Formula; Space group; Case; observed; Theory; Result
Na3ScF6; P21/c; -; volume 13.20 Å³/atom (diffraction); r2SCAN; volume 13 Å³ per atom
UO2Br2; I4/mmm; temperature: 600, doping: 20; -; r2SCAN; "conductivity mass with 10²⁰ electrons per cm³ at 600 K 7.55 mₑ; complexity factor with 10²⁰ electrons per cm³ at 600 K 0.3; peak power factor with electrons at 600 K for 10 fs along the best axis 12.8 μW/(cm K²); conductivity mass with 10²⁰ holes per cm³ at 600 K 1.41 mₑ; complexity factor with 10²⁰ holes per cm³ at 600 K 0.8; peak power factor with holes at 600 K for 10 fs along the best axis 15.4 μW/(cm K²)"
sodium holmium titanium oxide NaHoTi2O6; No. 11; -; -; r2SCAN; "electronic permittivity 5.66; lowest optical vibration at Γ -107 cm⁻¹; highest vibration at Γ, with the longitudinal shift 811 cm⁻¹"
CrSeBr; Pmmn; -; -; r²SCAN+rVV10; "hole mass in the heaviest direction 4.84 mₑ; holes' distance to the next band at their edge 0.25 eV; electrons' least distance to the next band, among the states near their edge 0.00 eV; holes' least distance to the next band, among the states near their edge 0.14 eV"
CsB2C4; No. 38; -; -; r2SCAN; net magnetic moment 0.0 μB per atom
lanthanum thallium hydride La2TlH2; No. 139; -; -; r2SCAN; "density 7.48 g/cm³; energy above competing phases -33 meV/atom; cohesive energy 3.61 eV/atom; states at Fermi level 0.33 per eV per atom"
magnesium aluminate spinel; -; -; refractive index 1.72 (cubic spinel, ceramic); r²SCAN, of the electrons alone, at long wavelengths; "refractive index 1.700; birefringence 0.000"
sodium lutetium indium oxide Na2LuInO4; No. 12; -; -; r²SCAN+rVV10; formation energy -2.5 eV per atom